{"formula": "triclinic CuWO4", "sg": "P-1", "xc": "r2SCAN+rVV10, corrected for spin-orbit coupling", "enthalpy of formation [eV per atom]": -1.82, "measured": "formation enthalpy = -1105 kJ/mol, or -1.9088 eV/atom (298 K)"}
{"formula": "cubic SnNbNi2", "sg": "Fm-3m", "xc": "r2SCAN+rVV10", "cell volume per atom [Å^3/atom]": 14.4, "measured": "volume = 14.74 Å³/atom (diffraction)"}
{"formula": "monoclinic Nb2Cs3AsSe11", "sg": "Cc", "xc": "r2SCAN-L", "enthalpy of formation [eV per atom]": -0.88}
{"formula": "Heusler SnMnRh2", "xc": "HSEsol", "spin moment per Rh atom [Bohr magnetons]": 0.49, "spin moment per Mn atom [Bohr magnetons]": 4.18}